rVV10+U gives cubic BaFeO3 (space group No. 221) a magnetization M of 0.8 μB/atom. Measurements on BaFeO3 (Pm-3m) find a saturation moment per atom of 0.7 μB (cubic perovskite, powder, in a saturating field, magnetisation).

LDA gives BaCu2 (space group No. 191) (remark: without LO-TO splitting) a highest phonon wavenumber at q = 0 (without LO–TO splitting) of 174 cm-1.

HSE06 gives LaYPdZn (space group No. 38) a formation enthalpy of -0.6 eV atom⁻¹.

PET-OMat-S (machine-learned potential) gives ZnNbCu4 (space group No. 216) a longitudinal wave velocity of the polycrystalline aggregate of 4.848 km/s, a polycrystalline transverse sound velocity of 2.345 km/s and a Debye temperature Θ_D from the average sound velocity of 330.7 K.

PET-OMAD-S (machine-learned potential) predicts that Au2B (space group No. 58) (on the lattice of Pt2B) (remark: without LO-TO splitting) has a highest phonon wavenumber at q = 0 (without LO–TO splitting) of 631 cm-1.

r2SCAN gives MgHfSiO5 (space group No. 9) a theoretical band gap of 5.1 eV.

PBEsol gives Ta2S5 (space group No. 15) (remark: without LO-TO splitting) a highest phonon wavenumber at q = 0 (without LO–TO splitting) of 454 cm-1.

OFR2 predicts that SrZn2AlSi (space group No. 5) has a mean density of states in a window of roughly ±0.4 eV centred on E_F of 0.231 states/eV per atom.

HSE12 gives Ti3Sn2S5Se5 (space group No. 156) (remark: doubtful) a theoretical band gap of 0.5 eV.

r2SCAN+D3(BJ) predicts that Al2Te2S (space group No. 1) (remark: doubtful) has a direction-averaged hole mass m_h (harmonic mean) of 0.792 m₀.

PBEsol predicts that BeSiSb2 (space group No. 122) has a bulk modulus B_0 of 62 GPa.

PBEsol gives In4AlN2As3 (space group No. 160) (on the lattice of Ga4AlN2As3) (remark: without LO-TO splitting) a highest phonon wavenumber at q = 0 (without LO–TO splitting) of 605 cm-1.